According to revPBE, chalcopyrite CdSnAs$_2$ has a C$_{33}$ of 61.9 GPa, a C$_{44}$ of 30.0 GPa and a C$_{66}$ of 29.1 GPa.

According to BLYP, Al$_2$W$_3$O$_{12}$ (space group Pbcn) has a C$_{33}$ of 138 GPa, a C$_{44}$ of 47.1 GPa and a C$_{66}$ of 37.1 GPa.

At the PBE+U level, Fe$_4$O$_5$ (space group Cmcm) shows a C$_{33}$ of 255 GPa, a C$_{44}$ of 61.3 GPa and a C$_{66}$ of 57.7 GPa.

At the B3LYP level, CuInTe2 (space group I-42d) shows a C$_{33}$ of 57.1 GPa, a C$_{44}$ of 28.3 GPa and a C$_{66}$ of 28.3 GPa.

At the HSE06+D3 level, Cs$_2$W$_3$O$_9$(TeO$_3$) (space group P6$_3$) shows a C$_{33}$ of 54.4 GPa, a C$_{44}$ of 23.5 GPa and a C$_{66}$ of 49.9 GPa.

At the MS2 level, rock-salt KBr shows a C$_{33}$ of 37.6 GPa, a C$_{44}$ of 5.3 GPa and a C$_{66}$ of 5.3 GPa. Measurements on it find a C44 of 5.08 GPa (rock salt, single crystal).

At the rVV10 level, NaCl-type CsF shows a C$_{33}$ of 58.5 GPa, a C$_{44}$ of 7.0 GPa and a C$_{66}$ of 7.0 GPa. In experiments on CsF (Fm-3m), the C44 is 7.03 GPa (NaCl structure, single crystal, 298 K, adiabatic, ultrasonic).

At the vdW-DF-cx level, CaIrO$_3$ (space group Cmcm) shows a C$_{33}$ of 350 GPa, a C$_{44}$ of 66.7 GPa and a C$_{66}$ of 75.4 GPa.

According to rev-vdW-DF2, 2H-MoSe$_2$ has a C$_{33}$ of 48.6 GPa, a C$_{44}$ of 16.4 GPa and a C$_{66}$ of 67.4 GPa. Experimentally, it has a C33 of 54.9 GPa (femtosecond pump-probe), a C44 of 18.8 GPa (single crystal, micro-Brillouin light scattering) and a C66 of 71 GPa (single crystal, micro-Brillouin light scattering).

According to revPBE+D3, rock-salt ZrN (space group Fm-3m) has a C$_{33}$ of 598 GPa, a C$_{44}$ of 120 GPa and a C$_{66}$ of 120 GPa. When it is measured, the C44 is 138 GPa (295 K, neutron scattering).

At the r2SCAN+rVV10 level, rock-salt TiC (space group Fm-3m) shows a C$_{33}$ of 543 GPa, a C$_{44}$ of 189 GPa and a C$_{66}$ of 189 GPa. In the lab, it shows a C44 of 178 GPa (halite, single crystal).

According to r2SCAN+rVV10, cubic Tl$_2$Cd$_2$(SO$_4$)$_3$ has a C$_{33}$ of 71.5 GPa, a C$_{44}$ of 21.9 GPa and a C$_{66}$ of 21.9 GPa. In the lab, it shows a C44 of 19.5 GPa (I (cubic), single crystal, Brillouin scattering).

At the vdW-DF2 level, orthorhombic CrAs shows a C$_{33}$ of 114 GPa, a C$_{44}$ of 75.3 GPa and a C$_{66}$ of 48.6 GPa.

According to rVV10, Si has a C$_{33}$ of 150 GPa, a C$_{44}$ of 75.7 GPa and a C$_{66}$ of 75.7 GPa. Experiment gives it a C33 of 166.1 GPa (single crystal, sample axes, axes 1 and 2 not cube axes, laser ultrasonics group velocity) and a C44 of 79.51 GPa (300 K).

At the vdW-DF3-opt2 level, beta-FeB (space group Pnma) shows a C$_{33}$ of 525 GPa, a C$_{44}$ of 206 GPa and a C$_{66}$ of 199 GPa.

According to DFT-LDA, YBCO (Ba2YCu3O7) has a C$_{33}$ of 200 GPa, a C$_{44}$ of 61.4 GPa and a C$_{66}$ of 98.2 GPa.

According to HSE, AlB2-type VB$_2$ has a C$_{33}$ of 573 GPa, a C$_{44}$ of 248 GPa and a C$_{66}$ of 314 GPa.

At the revPBE level, half-Heusler ZrCoSb shows a C$_{33}$ of 256 GPa, a C$_{44}$ of 65.5 GPa and a C$_{66}$ of 65.5 GPa.

At the vdW-DF2 level, B1 KI shows a C$_{33}$ of 31.5 GPa, a C$_{44}$ of 3.9 GPa and a C$_{66}$ of 3.9 GPa. Measurements on KI (Fm-3m) find a C44 of 3.7 GPa (295 K).

According to revTPSS, Pb$_5$Ge$_3$O$_{11}$ (space group P3) has a C$_{33}$ of 78.9 GPa, a C$_{44}$ of 17.5 GPa and a C$_{66}$ of 17.9 GPa. Measurements on it find a C33 of 93 GPa (298 K, ultrasonic pulse superposition), a C44 of 22.4 GPa (298 K, ultrasonic pulse superposition) and a C66 of 21.3 GPa (298 K, ultrasonic pulse superposition).

According to vdW-DF2, CdSb-type ZnSb has a C$_{33}$ of 37.7 GPa, a C$_{44}$ of 19.1 GPa and a C$_{66}$ of 19.1 GPa.

At the rev-vdW-DF2 level, YAlO$_3$ perovskite shows a C$_{33}$ of 375 GPa, a C$_{44}$ of 139 GPa and a C$_{66}$ of 159 GPa.

According to HSE06+D3, rock-salt YSb has a C$_{33}$ of 183 GPa, a C$_{44}$ of 27.6 GPa and a C$_{66}$ of 27.6 GPa.

At the r²SCAN level, szomolnokite (FeSO$_4$·H$_2$O) shows a C$_{33}$ of 68.7 GPa, a C$_{44}$ of 23.9 GPa and a C$_{66}$ of 29.6 GPa.